We ran DFT-PBEsol on monoclinic GaInMo2O6 (No. 6) (remark: without LO-TO splitting) and found that its maximum zone-center phonon frequency (no LO-TO splitting) is 690 cm⁻¹.
When Li2MgZnH6 (R3) (at 3 GPa) is calculated with DFT-r2SCAN (remark: without LO-TO splitting), the maximum zone-center phonon frequency (no LO-TO splitting) is 1531 cm⁻¹.
We ran DFT-PBEsol on cubic Co2MnGe (No. 225) (at 2.5 GPa) (remark: without LO-TO splitting) and found that its maximum zone-center phonon frequency (no LO-TO splitting) is 283 cm⁻¹.
When tetragonal PtS (-0.8% biaxial strain in the (110) plane) is calculated with optB86b-vdW (remark: without LO-TO splitting), the maximum zone-center phonon frequency (no LO-TO splitting) is 467 cm⁻¹.
Measurements on TlBr (Pm-3m) find a zone-centre TO phonon of 43 cm⁻¹ (table mostly at 300 K). When rock-salt TlBr (Fm-3m) is calculated with DFT-r2SCAN (remark: without LO-TO splitting), the maximum zone-center phonon frequency (no LO-TO splitting) is 56 cm⁻¹.
When orthorhombic Cu3Ge (+2% biaxial strain in the (010) plane) is calculated with DFT-r2SCAN (remark: without LO-TO splitting), the maximum zone-center phonon frequency (no LO-TO splitting) is 222 cm⁻¹.
We ran DFT-PBEsol on tetragonal CuTa2 (No. 140) (remark: without LO-TO splitting) and found that its maximum zone-center phonon frequency (no LO-TO splitting) is 326 cm⁻¹.
We ran HISS on AgSr2LaSe4 (P2/m) (remark: without LO-TO splitting) and found that its maximum zone-center phonon frequency (no LO-TO splitting) is 178 cm⁻¹.
When cubic BiCu4Pd (No. 216) is calculated with PET-OMAD-S (machine-learned potential) (remark: without LO-TO splitting), the maximum zone-center phonon frequency (no LO-TO splitting) is 296 cm⁻¹.
When trigonal PdFeRe (No. 156) is calculated with DFT-r2SCAN (remark: not the ground state; doubtful; without LO-TO splitting), the maximum zone-center phonon frequency (no LO-TO splitting) is 304 cm⁻¹.
Experiment gives NO2 (Im-3) a highest zone-centre phonon of 1724 cm⁻¹ (Raman). We ran PET-OMat-S+D3(BJ) (machine-learned potential) on α-NO2 (remark: without LO-TO splitting) and found that its maximum zone-center phonon frequency (no LO-TO splitting) is 1788 cm⁻¹.
Measurements on unstrained CuCNS (3-layer polytype, R3m) find a highest zone-centre phonon of 2173 cm⁻¹ (powder, Raman). When 3R β-CuCNS (-1% uniaxial strain along [11-20]) is calculated with DFT-PBEsol (remark: without LO-TO splitting), the maximum zone-center phonon frequency (no LO-TO splitting) is 2162 cm⁻¹.
When NiAs-type RhBi (P63/mmc) is calculated with vdW-DF (remark: without LO-TO splitting), the maximum zone-center phonon frequency (no LO-TO splitting) is 163 cm⁻¹.
When L12 ZrPt3 (Pm-3m) is calculated with BEEF-vdW (remark: without LO-TO splitting), the maximum zone-center phonon frequency (no LO-TO splitting) is 163 cm⁻¹.
Experimentally, BeSe (F-43m) has a highest zone-centre phonon of 501 cm⁻¹ (film, Raman scattering). We ran DFT-r2SCAN on tetragonal BeSe (No. 136) (+2% uniaxial strain along [001], other dimensions held) (remark: without LO-TO splitting) and found that its maximum zone-center phonon frequency (no LO-TO splitting) is 551 cm⁻¹.
When tetragonal Al3CuPt4 (No. 123) is calculated with MACE-MPA-0 (machine-learned potential) (remark: without LO-TO splitting), the maximum zone-center phonon frequency (no LO-TO splitting) is 310 cm⁻¹.
When rhombohedral GaAg2Sr (No. 166) is calculated with SevenNet-0 (machine-learned potential) (remark: without LO-TO splitting), the maximum zone-center phonon frequency (no LO-TO splitting) is 129 cm⁻¹.
We ran PET-OMAD-S+D3(BJ) (machine-learned potential) on tetragonal ZrAu4S4 (No. 121) (remark: without LO-TO splitting) and found that its maximum zone-center phonon frequency (no LO-TO splitting) is 370 cm⁻¹.
We ran DFT (LDA) on TiAl (Fd-3m) (remark: doubtful; without LO-TO splitting) and found that its maximum zone-center phonon frequency (no LO-TO splitting) is 319 cm⁻¹.
When tetragonal Pb2SnCGe2 (No. 119) (+5.4% shear strain between [001] and [110]) is calculated with MACE-MPA-0 (machine-learned potential) (remark: without LO-TO splitting), the maximum zone-center phonon frequency (no LO-TO splitting) is 351 cm⁻¹.
When monoclinic PbSnSr2Si (No. 6) (+1.2% biaxial strain in the (010) plane) is calculated with DFT-r2SCAN (remark: without LO-TO splitting), the maximum zone-center phonon frequency (no LO-TO splitting) is 276 cm⁻¹.
When tetragonal Mn2OSe (No. 122) (on the lattice of Cd2OSe) is calculated with DFT-PBEsol (remark: without LO-TO splitting), the maximum zone-center phonon frequency (no LO-TO splitting) is 315 cm⁻¹.
We ran rVV10 on hexagonal WTiS2Te2 (No. 187) (+2% uniaxial strain along [11-20], other dimensions held) (remark: without LO-TO splitting) and found that its maximum zone-center phonon frequency (no LO-TO splitting) is 338 cm⁻¹.
We ran DFT-r2SCAN on tetragonal Mg4CsP3 (No. 123) (remark: without LO-TO splitting) and found that its maximum zone-center phonon frequency (no LO-TO splitting) is 367 cm⁻¹.
We ran DFT-PBEsol on TaZr2Mn (Immm) (remark: without LO-TO splitting) and found that its maximum zone-center phonon frequency (no LO-TO splitting) is 253 cm⁻¹.
We ran MACE-MPA-0 (machine-learned potential) on tetragonal ordered GeS0.75Se0.25 (No. 123) (remark: without LO-TO splitting) and found that its maximum zone-center phonon frequency (no LO-TO splitting) is 222 cm⁻¹.
We ran DFT-PBEsol on MgGa4O7 (C2/c) (at 3 GPa) (remark: without LO-TO splitting) and found that its maximum zone-center phonon frequency (no LO-TO splitting) is 788 cm⁻¹.
When tetragonal FeGe2 (No. 136) is calculated with DFT-HSE06 (remark: without LO-TO splitting), the maximum zone-center phonon frequency (no LO-TO splitting) is 375 cm⁻¹.
When trigonal Sc2H2FBr3 (No. 156) is calculated with PET-MAD-S 1.6+D3(BJ) (machine-learned potential) (remark: without LO-TO splitting), the maximum zone-center phonon frequency (no LO-TO splitting) is 1195 cm⁻¹.
When orthorhombic Al2Cu3Co (No. 65) is calculated with DFT-r2SCAN (remark: without LO-TO splitting), the maximum zone-center phonon frequency (no LO-TO splitting) is 339 cm⁻¹.
When monoclinic Y2LaCs3S6 (No. 8) is calculated with DFT-PBEsol (remark: without LO-TO splitting), the maximum zone-center phonon frequency (no LO-TO splitting) is 258 cm⁻¹.
We ran DFT-r2SCAN on tetragonal Ag2LiSbS4 (No. 82) (-0.5% uniaxial strain along [110]) (remark: without LO-TO splitting) and found that its maximum zone-center phonon frequency (no LO-TO splitting) is 364 cm⁻¹.